Computed values

Calculations on the (100) surface of ZrO2 (Pca21) (5.3 Å film) with HSE06 (remark: doubtful: the cells may differ in a second way, such as a distortion that only some of them made, so their differences needn't come from the stated change) yield a computed electronic band gap of 5.25 eV. As measured, bulk ZrO2 (phase not stated) has a band gap of 5.7 eV (approximate).
With LDA, we obtain for a sheet of FeSe (P4/nmm) (3 layers) (remark: doubtful) a work function Φ of 4.59 eV. Experiment gives FeSe (P4/nmm) a work function of 5.05 eV (on the (001) face, by laser photoemission, on a cleaved crystal).
Calculations on a neutral carbon monovacancy (site 2 of 3) in SiC (#156) (24-atom supercell) with PW91 yield a computed E_LUMO − E_HOMO of 0.000 eV.
Calculations on a neutral magnesium monovacancy in MgO (54-atom supercell) with PBEsol+D3(BJ) yield a computed maximum gap around the Fermi energy of 4.965 eV and a computed E_LUMO − E_HOMO of 0.000 eV. In experiments on undoped MgO (Fm-3m), the band gap is 7.8 eV (direct).
With EAM (force field), we obtain for NiCu4 (#12) a G_VRH of 55.13 GPa, a VRH Young's modulus of 147.0 GPa, a polycrystalline Poisson's ratio ν (Hill average) of 0.334, a polycrystalline longitudinal sound velocity of 4.991 km s⁻¹, a transverse acoustic velocity vT in polycrystalline form of 2.494 km s⁻¹ and a θD^el of 366.7 K.
With HSE06, we obtain for a neutral mercury monovacancy in ordered Hg0.25Zn0.75S (#115) ((001) biaxial strain ε = +1.2% (indexed on the ordered crystal's axes), 32 atoms per cell) (remark: doubtful) a M_tot per cell of 0.250 Bohr magnetons and a largest on-site spin moment of 0.143 Bohr magnetons.
Calculations on a neutral indium-on-aluminum antisite defect (site 2 of 2) in InGaAlAs3 (#8) (36-atom supercell) with HSEsol yield a computed maximum gap around the Fermi energy of 1.428 eV and a computed E_LUMO − E_HOMO of 1.428 eV.
With GGA-PBEsol, we obtain for SrCu2Sb2 (#129) an average DOS within approximately ±0.4 eV of the Fermi level of 0.292 states/eV per atom.